DFT results

ordered Sn0.25Si0.75C in No. 156, +2% isotropic strain within the (0001) plane by HSE06@PBE → theoretical band-gap energy 2.1 eV
germanium carbide in No. 194 by HSE06@PBE → theoretical band-gap energy 1.0 eV
WSeO6 in P4mm by PBEsol (remark: doubtful: the gap is so narrow that the bands may be crossed or inverted) → theoretical band-gap energy 0.0 eV
CoPdNi2Si2Ge2 in Pm, on the lattice of PtPdNi2Si2Ge2 by r2SCAN → theoretical band-gap energy 0.0 eV
Y3ScGa2N6 in No. 47 by LAK → theoretical band-gap energy 0.5 eV
ordered Hf0.25Zr0.25Ti0.5O2 in No. 38 by PBE → theoretical band-gap energy 2.4 eV
ordered GeS0.5Se0.5 in No. 11, -2.4% [100] uniaxial strain, lateral dimensions fixed by HSE06@PBE → theoretical band-gap energy 1.2 eV [measured: unstrained GeS0.5Se0.5 (alloy, Pnma): band gap = 1.28 eV (optical absorption)]
Hf3SiO8 in No. 71, chemically ordered, Immm by HSE06 → theoretical band-gap energy 4.4 eV
ferroelectric orthorhombic hafnium dioxide, ε_[100] = +1.6%, uniaxial by HSE06@PBE → theoretical band-gap energy 6.3 eV [measured: unstrained HfO2 (phase not stated): band gap = 6.0 eV]
tungsten telluride, nanosheet by HSE06@PBE (remark: doubtful: the step to a band edge, which was taken from another method's bands, may not hold here) → theoretical band-gap energy 1.7 eV
hexagonal cadmium(II) sulfide, -1.2% isotropic strain within the (11-20) plane by HSE06@PBE → theoretical band-gap energy 2.1 eV [measured: unstrained CdS (wurtzite, P63mc): band gap = 2.41 eV (direct)]
CdHg5Te6 in No. 5, +1% isotropic strain within the (001) plane by GLLB-SC → theoretical band-gap energy 1.1 eV
cubic potassium bromoplatinate, +1.5% isotropic strain within the (001) plane by PBEsol → theoretical band-gap energy 0.7 eV
TeSO6 in R-3, at 4.5 GPa by HSE06@PBE → theoretical band-gap energy 3.0 eV
ordered AlSe0.75S0.25 in No. 156 by PBE0 → theoretical band-gap energy 2.6 eV
ordered WS0.5Se1.5 in No. 156, ε_[1-100] = -0.75%, uniaxial by GW (G₀W₀@PBEsol) → theoretical band-gap energy 1.4 eV